Task: estimate the hybrid DFT (HSE06) result for AgScPBr (R3m) (in the unit cell of KScPBr).
Answer: calculated minimum direct band gap 2.593 eV

Task: estimate the DFT (PBE) result for Ca6SiGeO2 (Imm2) (+2.4% [100] uniaxial strain, lateral dimensions fixed) (remark: doubtful: the gap is so narrow that the bands may be crossed or inverted).
Answer: calculated minimum direct band gap 0.116 eV
As measured, unstrained Ca6SiGeO2 (alloy, Pnma) has a band gap of 0.84 eV (diffuse reflectance).

Task: estimate the DFT (PBEsol) result for Mg3Zn5O8 (P3m1) (+1% uniaxial strain along [1-100]).
Answer: calculated minimum direct band gap 1.076 eV

Task: estimate the HSE06@PBE result for a freestanding sheet of antimony triselenide.
Answer: calculated minimum direct band gap 1.253 eV